Simulation summary

At the HSE06 level, InSbSe3 in Cmc21, #36 shows a calculated Eg (direct) of 1.31 eV and a calculated band gap with SOC of 0.51 eV. As measured, InSbSe3 (Pnma) has a band gap of 0.92 eV (optical measurement). As measured, InSbSe3 (α, orthorhombic) has a band gap of 1.1 eV.